Computed values

Compound  Space group  System  Theory  Remark  Result  experimental value
LiF  Fm-3m  -2% biaxial strain in the (111) plane  WC  -  volume per atom 8 Å3/atom  unstrained LiF (Fm-3m): volume 8.17 Å³/atom (diffraction)
Zr2TaC3  P-3m1  -  PBEsol+SOC  doubtful: it includes the strain energy of another functional's geometry  ΔHf -0.9 eV per atom  -
AlSb  F-43m  -  DFT-LDA  -  volume per atom 28 Å3/atom  volume 28.86 Å³/atom (diffraction)
hcp Hf  -  -  DFT (PBE)  without LO-TO splitting  ω_max(Γ) 97 cm⁻¹  -